Computed values

Nb₂CO₂Se (P2₁), (100) face, film thickness 5.4 Å
functional: DFT (PBEsol)
electron affinity: 4.24 eV

NaAg₂SbS₄ (I4̄2m), (100) face, film thickness 9.1 Å
functional: HSE06@PBE
electron affinity: 4.02 eV

InGa₂AlP₄ (Cm), (010) face, film thickness 9.8 Å
functional: DFT (PBEsol)
electron affinity: 3.94 eV

tin dioxide (P3̄m1), two-dimensional (2D) nanosheet, 1 layer thick
functional: r²SCAN+D3(BJ)
electron affinity: 5.62 eV
experiment: SnO2 (P42/mnm): electron affinity = 4.8 eV

B2CS, sheet
functional: revTPSS
electron affinity: 3.31 eV

Ba2Si (Fm-3m), (111) surface, 13.9 Å film
functional: r2SCAN meta-GGA
electron affinity: 1.55 eV

B2 potassium iodide, (110) face, film thickness 6.1 Å
functional: HSEsol
electron affinity: 1.78 eV
experiment: KI (Fm-3m): electron affinity = 1.2 eV

GeZrO₄ (Cmmm), (100) face, film thickness 13.2 Å
functional: DFT (PBE)
electron affinity: 6.62 eV

CsI (Fm-3m), (001) surface, 11.5 Å film
functional: DFT (PBE)
electron affinity: 1.57 eV
experiment: CsI (Pm-3m): electron affinity = 0.1 eV

Bi₆Sb₂SeS₁₁, two-dimensional (2D) nanosheet
functional: DFT (PBEsol)
remark: doubtful
electron affinity: 5.33 eV

BaCd₂Sb₂ (P3̄m1), (101̄1) face, film thickness 3.7 Å
functional: DFT (PBEsol)
electron affinity: 3.39 eV

GeSSe (P3m1), two-dimensional (2D) nanosheet, 1 layer thick
functional: HSE06 hybrid DFT
remark: doubtful
electron affinity: 5.29 eV

Al₃InP₂Sb₂ (Cm), (010) face, film thickness 6.3 Å
functional: r2SCAN meta-GGA
electron affinity: 4.84 eV

KO3Br (R3m), (11-20) surface, 5.9 Å film
functional: r2SCAN meta-GGA
electron affinity: 1.82 eV

MgZnSSe (R3m), (11-20) surface, 8.1 Å film
functional: DFT (PBE)
electron affinity: 3.64 eV

SnSi (Pmma), (100) face, 10.5 Å layer with hydrogen surface passivation
functional: HSE06 hybrid DFT
electron affinity: 3.39 eV

CsCl-type cesium hydride, (110) face, film thickness 10.9 Å
functional: DFT (PBEsol)
electron affinity: 0.73 eV

HfZrS4 (C2/m), sheet, 1 layer
functional: PBE+D3(BJ)
electron affinity: 5.27 eV

YScInN₃ (Imm2), (010) face, film thickness 9.5 Å
functional: DFT (PBE)
electron affinity: 2.59 eV

Ga2AlN3 (Imm2), (010) surface, 19.1 Å film
functional: r2SCAN meta-GGA
electron affinity: 3.61 eV

indium arsenide, (110)-oriented slab, roughly 9 Å in thickness, outermost As sites occupied by Sb
functional: DFT (PBE)
electron affinity: 3.81 eV

Cd2SSe (R-3m), (11-20) surface, 7.9 Å film
functional: DFT (PBE)
electron affinity: 4.92 eV

Cd₂HgSTe₂ (Imm2), (010) face, film thickness 4.5 Å
functional: PBE0@PBE
electron affinity: 3.19 eV

YScN₂ (P4/mmm), (110) face, film thickness 4.7 Å
functional: DFT (PBE)
electron affinity: 2.40 eV

Sn₂SeTe (C2/m), two-dimensional (2D) nanosheet, 1 layer thick
functional: r²SCAN+rVV10
electron affinity: 3.39 eV

InGa₄P₅ (R3m), (112̄0) face, film thickness 5.9 Å
functional: LAK
electron affinity: 4.80 eV

Mo₂SSe₃ (Cm), two-dimensional (2D) nanosheet, 2-layer slab
functional: r²SCAN+rVV10
remark: doubtful
electron affinity: 3.86 eV

β-gallium selenide, two-dimensional (2D) nanosheet, 1 layer thick
functional: HSE06+D3(BJ)
electron affinity: 3.39 eV
experiment: GaSe (phase not stated): electron affinity = 3.35 eV

tantalum pentoxide (Cmmm), (010) face, film thickness 6.5 Å
functional: r2SCAN meta-GGA
electron affinity: 3.50 eV
experiment: Ta2O5 (phase not stated): electron affinity = 3.3 eV

orthorhombic copper germanium selenide, (100) face, film thickness 10.1 Å
functional: DFT (PBE)
electron affinity: 4.96 eV

Si3Ge2Sn (P3m1), (11-20) surface, 8.1 Å film, hydrogen-capped
functional: DFT (PBE)
electron affinity: 3.43 eV

indium monoselenide (R3m), two-dimensional (2D) nanosheet, 1 layer thick
functional: DFT-LDA
electron affinity: 4.52 eV
experiment: InSe (layered, R3m): electron affinity = 4.45 eV (few layers)